Mn5 Pt1 in No. 65, +2.25% shear, axes [001] and [100] by LDA (VWN) => density of states within about 0.4 eV of the Fermi level 1.117 states/eV per atom, largest spin moment on one atom 2.206 μB
Ge2 Pt3 Si1 Ti3 in No. 44, biaxially strained by +1.6% in the (001) plane by MACE-MPA-0 (machine-learned potential) => energy relative to the unstrained cell 5.429 meV/atom, mean in-plane stress, positive in tension 3.029 GPa
wurtzite-derived β-CuGaO2, biaxially strained by -2.4% in the (010) plane by HSE06 => volume 11.7 Å³ per atom [lab value: unstrained CuGaO2 (Pna21): volume 11.90 Å³/atom (293 K, diffraction)]
In4 Ir1 in No. 229 by optB88-vdW => formation energy 0.07 eV per atom
Fe3Al5 in P4/mmm by r2SCAN => formation energy -0.23 eV per atom
La1 Mn1 N1 P1 in No. 129 by PBEsol => formation energy -1.26 eV per atom
Hf1 O4 Si1 in No. 216 by PBEsol => computed band gap 4.90 eV [lab value: Hf1 O4 Si1 (amorphous): band gap 6.0 eV]
Co1 Ga1 Ru1 Ta1 in No. 216, +2% biaxial strain in (111), no Poisson relaxation by r2SCAN => net magnetic moment 0.25 μB per atom